Benchmark for CrN2 (P63/mmc)

### Lattice constant a
| source | value | notes |
|---|---|---|
| r2SCAN | 2.714 Å | calculated |
| experiment | 2.747 Å | synchrotron X-ray diffraction at 0.1 MPa |

### Bulk modulus
| source | value | notes |
|---|---|---|
| PET-OMat-S (machine-learned potential) | 341.4 GPa | calculated |
| PBEsol | 352.6 GPa | calculated |
| PBE | 319 GPa | calculated |
| r2SCAN | 345 GPa | calculated |
| experiment | 286 GPa | in situ high-pressure X-ray diffraction |

### Lattice constant c
| source | value | notes |
|---|---|---|
| r2SCAN | 7.32 Å | calculated |
| experiment | 7.367 Å | synchrotron X-ray diffraction at 0.1 MPa |